cubic ZnNi4Ca (F-43m, No. 216) by DFT (PBEsol) -> cell volume per atom 13.1 A^3/atom
orthorhombic Sn2PdCa (Cmcm, No. 63) by DFT (PBE) -> cell volume per atom 23.8 A^3/atom
rhombohedral BiCsTe2 (R-3m, No. 166) by r2SCAN+rVV10 -> cell volume per atom 40.4 A^3/atom
orthorhombic Fe2Ca2O5 (Ima2, No. 46) by DFT (r2SCAN) -> cell volume per atom 12.3 A^3/atom [experiment: Fe2Ca2O5 (Pnma): volume = 12.40 Å³/atom (diffraction)]
hexagonal Rh6RuB3 (P6_3mc, No. 186) by DFT (r2SCAN) -> cell volume per atom 11.6 A^3/atom
B2 RuTa (Pm-3m, No. 221), ISPIN = 1 by DFT (r2SCAN) -> cell volume per atom 15.7 A^3/atom [experiment: RuTa (Pm-3m): volume = 16.19 Å³/atom (diffraction)]
cubic RhAuRb2Br6 (Fm-3m, No. 225) by r2SCAN+rVV10 -> cell volume per atom 28.8 A^3/atom
hexagonal CsFrTe (P-62m, No. 189) by r2SCAN+rVV10 -> cell volume per atom 53.0 A^3/atom
cubic CoSbS (P2_13, No. 198), ISPIN = 1 by DFT (PBE) -> cell volume per atom 16.7 A^3/atom [experiment: CoSbS (Pmn21): volume = 17.15 Å³/atom (diffraction)]
tetragonal FeCsF4 (I-42m, No. 121) by DFT (r2SCAN) -> cell volume per atom 23.8 A^3/atom
MnRuOBr4 (P2/m) by r2SCAN+U+rVV10 -> cell volume per atom 24.1 A^3/atom
orthorhombic CaGeF6 (Pna2_1, No. 33) by DFT (r2SCAN) -> cell volume per atom 14.0 A^3/atom
A15 PtTi3 by DFT (r2SCAN) -> cell volume per atom 15.9 A^3/atom [experiment: volume = 15.91 Å³/atom (diffraction)]
orthorhombic AlNi2CoCa2 (Cmcm, No. 63) by DFT (PBE) -> cell volume per atom 16.6 A^3/atom
C15 Fe2Lu (Fd-3m, No. 227) by DFT (PBE) -> cell volume per atom 15.2 A^3/atom
TmMnGe (P4/nmm) by DFT (r2SCAN) -> cell volume per atom 19.1 A^3/atom [experiment: TmMnGe (P-62m): volume = 19.01 Å³/atom (diffraction)]
orthorhombic FeGeP (Pmn2_1, No. 31) by DFT (r2SCAN) -> cell volume per atom 14.0 A^3/atom
monoclinic Sn (P2/m, No. 10) by DFT (r2SCAN) -> cell volume per atom 36.9 A^3/atom [experiment: Sn (I41/amd): volume = 27.05 Å³/atom (diffraction)]
huntite-type NdAl3B4O12 by DFT (PBE) -> cell volume per atom 9.5 A^3/atom
orthorhombic C5H7S2Cl (Pnma, No. 62) by r2SCAN+D4 -> cell volume per atom 11.6 A^3/atom
monoclinic ReTiPb2O6 (C2/m, No. 12) by r2SCAN+U -> cell volume per atom 12.5 A^3/atom
U2Os4Ir2B (I4/mmm) by DFT (r2SCAN) -> cell volume per atom 15.3 A^3/atom
tetragonal CuS (P4/nmm, No. 129) by DFT (PBE) -> cell volume per atom 18.8 A^3/atom [experiment: CuS (P63/mmc): volume = 16.97 Å³/atom (diffraction)]
monoclinic Mn2Lu2Si2C (C2/m, No. 12) by DFT (r2SCAN) -> cell volume per atom 15.5 A^3/atom